PBE predicts that NaV2S4 (P2/m) has a density of 3.150 g cm⁻³, an average distance from each atom to its closest neighbor of 2.443 Å, a unit cell dimension a of 5.653 Å, a b of 3.297 Å, a unit cell dimension c of 7.158 Å and a conventional unit-cell parameter β of 90.25 deg.
PBE gives ZrHfSiO<sub>6</sub> (P3m1) a density of 7.188 g cm⁻³, an average distance from each atom to its closest neighbor of 2.001 Å, a unit cell dimension a of 3.586 Å, a unit cell dimension c of 8.171 Å and an average distance from the Si site to its 8 nearest neighbors of 2.036 Å.
As measured, AgLaSb2 (P4/nmm) has a = 4.394, c = 10.868 Å (tetragonal layered, single crystal, 240 K, single-crystal X-ray diffraction). PBEsol gives AgLaSb<sub>2</sub> (P4/nmm) a density of 7.979 g cm⁻³, an average distance from each atom to its closest neighbor of 3.004 Å, a unit cell dimension a of 4.378 Å, a unit cell dimension c of 10.65 Å and an average distance from the La site to its 12 nearest neighbors of 3.376 Å.
In experiments on ScN (phase not stated), the density is 4.21 g/cm³ (theoretical density, cubic). PBE gives zincblende scandium nitride a density of 3.339 g cm⁻³, an average distance from each atom to its closest neighbor of 2.120 Å, a unit cell dimension a of 4.895 Å and an average distance from the Sc site to its 4 nearest neighbors of 2.120 Å.
rev-vdW-DF2 predicts that InBN<sub>2</sub> (P-6m2) has a density of 4.186 g cm⁻³, an average distance from each atom to its closest neighbor of 1.872 Å, a unit cell dimension a of 3.242 Å and an average distance from the In site to its 3 nearest neighbors of 1.872 Å.
When Ag0.5Al2.5S4 (alloy, spinel, Fd-3m) is measured, the density is 3.26 g/cm³ (X-ray density). PBE predicts that AgAl5S8 (F-43m) has a density of 3.135 g cm⁻³, an average distance from each atom to its closest neighbor of 2.362 Å, a unit cell dimension a of 10.19 Å and an average distance from the S site to its 4 nearest neighbors of 2.433 Å.
r2SCAN gives Pb<sub>2</sub>MgTeO<sub>6</sub> (Fm-3m) (-0.75% biaxial strain in the (001) plane) a density of 8.714 g cm⁻³, an average distance from each atom to its closest neighbor of 2.108 Å, a minimum first-shell distance around Te of 1.914 Å, a distance from Te to its farthest first-shell neighbor of 1.925 Å and a strain component in the direction normal to (001) of 0.655 %.
PBE gives antiperovskite MgCCo<sub>3</sub> (spins alternating (111) planes) a density of 6.616 g cm⁻³ and an average distance from each atom to its closest neighbor of 2.040 Å.
PBEsol predicts that Mn<sub>2</sub>TaB<sub>6</sub> (P6/mmm) has a density of 8.298 g cm⁻³, an average distance from each atom to its closest neighbor of 1.925 Å, a unit cell dimension a of 3.016 Å, a unit cell dimension c of 9.038 Å and an average distance from the Mn site to its 12 nearest neighbors of 2.250 Å.
PBE predicts that TiMo2NbO8 (Cmm2) has a density of 5.644 g cm⁻³, an average distance from each atom to its closest neighbor of 1.967 Å, a unit cell dimension a of 6.779 Å, a b of 6.889 Å, a unit cell dimension c of 5.804 Å and an average distance from the Mo site to its 6 nearest neighbors of 2.013 Å.
PBEsol gives Ti<sub>2</sub>SiPb (P-6m2) a density of 7.154 g cm⁻³, an average distance from each atom to its closest neighbor of 2.616 Å, a unit cell dimension a of 3.472 Å, a unit cell dimension c of 7.359 Å and an average distance from the Pb site to its 6 nearest neighbors of 2.967 Å.
PBEsol predicts that AlPtMo<sub>6</sub> (Pm-3) (+3% uniaxial strain along [110]) has a density of 10.85 g cm⁻³, an average distance from each atom to its closest neighbor of 2.517 Å, a minimum first-shell distance around Mo of 2.417 Å, a distance from Mo to its farthest first-shell neighbor of 3.109 Å and a mean transverse strain ε<sub>trans</sub> of -0.890 %.
PBEsol gives Nb<sub>3</sub>TaAs<sub>2</sub>N<sub>2</sub> (Pmm2) a density of 9.536 g cm⁻³, an average distance from each atom to its closest neighbor of 2.383 Å, a unit cell dimension a of 3.100 Å, a b of 3.134 Å, a unit cell dimension c of 11.43 Å and an average distance from the N site to its 6 nearest neighbors of 2.322 Å.
PBEsol predicts that TaZrSi<sub>2</sub> (P2<sub>1</sub>/m) has a density of 8.501 g cm⁻³, an average distance from each atom to its closest neighbor of 2.536 Å, a unit cell dimension a of 5.131 Å, a b of 3.760 Å, a unit cell dimension c of 6.651 Å and a conventional unit-cell parameter β of 91.38 deg.
PBE predicts that Pd<sub>9</sub>Fe<sub>2</sub>Mn (P4/mmm) has a density of 10.49 g cm⁻³, an average distance from each atom to its closest neighbor of 2.737 Å, a unit cell dimension a of 3.900 Å, a unit cell dimension c of 11.70 Å and an average distance from the Pd site to its 12 nearest neighbors of 2.758 Å.
PBE predicts that TiC2 (P6/mmm) has a density of 5.000 g cm⁻³, an average distance from each atom to its closest neighbor of 1.852 Å, a unit cell dimension a of 2.671 Å, a unit cell dimension c of 3.865 Å and an average distance from the C site to its 3 nearest neighbors of 1.542 Å.
PBEsol predicts that SnNbSr<sub>2</sub>O<sub>6</sub> (P4/m) has a density of 5.951 g cm⁻³, an average distance from each atom to its closest neighbor of 2.132 Å, a unit cell dimension a of 5.720 Å, a unit cell dimension c of 4.118 Å and an average distance from the Nb site to its 6 nearest neighbors of 2.018 Å.
PBE predicts that TiNbC (P3m1) has a density of 6.224 g cm⁻³, an average distance from each atom to its closest neighbor of 2.153 Å, a unit cell dimension a of 3.086 Å, a unit cell dimension c of 4.941 Å and an average distance from the Ti site to its 3 nearest neighbors of 2.137 Å.
r2SCAN predicts that SnCd<sub>2</sub>MgS<sub>4</sub> (P3m1) has a density of 3.877 g cm⁻³, an average distance from each atom to its closest neighbor of 2.542 Å, a unit cell dimension a of 4.124 Å, a unit cell dimension c of 14.43 Å and an average distance from the Sn site to its 4 nearest neighbors of 2.818 Å.
Experimentally, BaMg2Sb2 (P-3m1) has a density of 4.47 g/cm³ (Al2CaSi2 type, X-ray density) and a = 4.77, c = 8.1 Å (Al2CaSi2 type, X-ray diffraction). PBE predicts that BaMg2Sb2 (P-3m1) has a density of 4.327 g cm⁻³, an average distance from each atom to its closest neighbor of 3.044 Å, a unit cell dimension a of 4.817 Å, a unit cell dimension c of 8.201 Å and an average distance from the Sb site to its 4 nearest neighbors of 2.920 Å.
Measurements on WN (phase not stated) find a density of 15940 kg/m³, or 15.94 g/cm³. PBEsol predicts that tungsten mononitride (P6<sub>3</sub>/mmc) has a density of 16.39 g cm⁻³, an average distance from each atom to its closest neighbor of 2.162 Å, a unit cell dimension a of 2.835 Å, a unit cell dimension c of 11.51 Å and an average distance from the W site to its 6 nearest neighbors of 2.180 Å.
Measurements on GeO2 (phase not stated) find a density of 4.28 g/cm³. PBEsol gives GeO2 (I41/amd) a density of 5.504 g cm⁻³, an average distance from each atom to its closest neighbor of 1.876 Å, a unit cell dimension a of 3.727 Å, a unit cell dimension c of 9.091 Å and an average distance from the Ge site to its 6 nearest neighbors of 1.895 Å.
PBEsol predicts that Ba<sub>2</sub>GeTe<sub>3</sub> (P-3m1) has a density of 5.594 g cm⁻³, an average distance from each atom to its closest neighbor of 3.284 Å, a unit cell dimension a of 4.654 Å, a unit cell dimension c of 23.11 Å and an average distance from the Ba site to its 6 nearest neighbors of 3.421 Å.
PBEsol gives Ta2VN3 (Immm) a density of 12.68 g cm⁻³, an average distance from each atom to its closest neighbor of 2.123 Å, a unit cell dimension a of 3.042 Å, a b of 4.305 Å, a unit cell dimension c of 9.095 Å and an average distance from the Ta site to its 6 nearest neighbors of 2.165 Å.